Calculated properties

| Compound | Symmetry | Case | Method | Result | experiment |
|---|---|---|---|---|---|
| Sc2SiTe | R-3m | - | DFT-r2SCAN | G 44 GPa; E 110 GPa | - |
| ordered InTe0.5Se0.5 | P-6m2 | - | HSE06+D3 | calculated minimum direct band gap 0.71 eV; calculated electronic band gap Eg with SOC included 0.61 eV; density ρ 5.88 g cm⁻³; ΔE vs. competing phases 21 meV/atom | - |
| LaRuSi3 | I4mm | - | DFT-r2SCAN | atomic volume 18.1 Å³/atom | - |
| Ag16Cd8IrSi7O32 | P1 | - | DFT-r2SCAN | atomic volume 13.7 Å³/atom | - |
| Fe12GaSi3 | R-3m | - | DFT-r2SCAN | average formation energy E_f for a vacancy set 0.62 eV | - |
| Sr3MoO6 | R-3 | - | r2SCAN+rVV10, without spin-orbit coupling, averaged at 300 K, over all directions | direction-averaged hole mass 5.72 m0 | - |
| Li2SrSnO4 | I-42m | (001) face | DFT-r2SCAN | IP 5.38 eV | - |
| La3TlN | Pm-3m | - | r2SCAN+rVV10 | calculated VBM–CBM gap 0.00 eV | - |
| PN5S3F2 | R3m | (70-71) face | r2SCAN+rVV10 | surface energy 0.14 J/m2 | - |
| Ag3SbS4 | Pmn2_1 | - | DFT-HSE06 | atomic volume 24.6 Å³/atom | - |
| HfRhCu2 | F-43m | - | r2SCAN+rVV10 | heat of formation -0.30 eV/atom | - |
| Nb3Sb2Te5 | I-43m | - | DFT-HSE06 | calculated VBM–CBM gap 1.25 eV | - |
| Ti5GeSi2 | I4/mcm | (211) face | DFT-r2SCAN | surface energy 2.15 J/m2 | - |
| ordered Hg0.75Zn0.25Se | I-42m | - | r2SCAN+rVV10 | magnetic moment 0.00 Bohr magnetons per atom | - |
| Ti2ZnAl | P4/mmm | - | DFT-r2SCAN | density ρ 4.94 g cm⁻³; ΔE vs. competing phases 1 meV/atom; E_coh 3.96 eV/atom; DOS at the Fermi level 0.45 per eV per atom | - |
| normal spinel Mg2SnO4 | Fd-3m | - | r2SCAN+U | heat of formation -2.56 eV/atom | - |
| zincblende gallium nitride | - | - | r2SCAN+rVV10 | surface energy of the most stable (001) termination 2.863 J/m2; Φ_(001) (most stable termination) 4.45 eV | - |
| SrCu2GeSe4 | P3121 | - | DFT-r2SCAN | heat of formation -0.81 eV/atom | - |
| Ag(NO3)2 | C2/c | - | DFT-HSE06 | calculated minimum direct band gap 1.54 eV | - |
| NaMgBO3 | C2/c | - | DFT-r2SCAN | atomic volume 9.8 Å³/atom | volume 10.02 Å³/atom (295 K, diffraction) |
| Sc3InO | Pm-3m | - | DFT-r2SCAN | bulk modulus B0 106 GPa | - |
| Sc5Se8 | C2/m | - | r2SCAN+rVV10 | density ρ 4.47 g cm⁻³; ΔE vs. competing phases 78 meV/atom; E_coh 5.11 eV/atom; DOS at the Fermi level 0.36 per eV per atom | - |
| wurtz-kesterite copper zinc silicon sulfide | - | - | DFT-HSE06 | heat of formation -0.70 eV/atom | - |
| gallium(III) telluride | Cc | - | an optimally tuned hybrid (PBE-based, with a spin-orbit correction) | calculated Eg^dir − Eg (optimally tuned hybrid) 0.17 eV | - |
| Pd13Hg3 | I4/mmm | - | DFT-r2SCAN | heat of formation -0.12 eV/atom | - |
| Ti15ReS32 | Cm | - | DFT-r2SCAN | G 33 GPa; E 80 GPa | - |
| Zn2SnSiAs4 | I-4 | - | HSEsol | calculated minimum direct band gap 1.44 eV; calculated electronic band gap Eg with SOC included 1.32 eV; density ρ 5.24 g cm⁻³; ΔE vs. competing phases 7 meV/atom | - |
| Sc5Te2 | C2/m | - | r2SCAN+rVV10 | density ρ 4.85 g cm⁻³; ΔE vs. competing phases 78 meV/atom; E_coh 4.46 eV/atom; DOS at the Fermi level 0.59 per eV per atom | - |
| L10 TiRh | - | (110) face | DFT-r2SCAN | surface energy 2.09 J/m2 | - |
| KCuZrSe3 | Cmcm | (130) face | DFT-r2SCAN | surface energy 0.38 J/m2 | - |
| Sr6ScGa(BO3)6 | R-3 | - | DFT-HSE06 | calculated minimum direct band gap 6.83 eV; calculated electronic band gap Eg with SOC included 6.73 eV | - |
| Y2Co3Si | R-3m | no spin | DFT-r2SCAN | atomic volume 15.0 Å³/atom | - |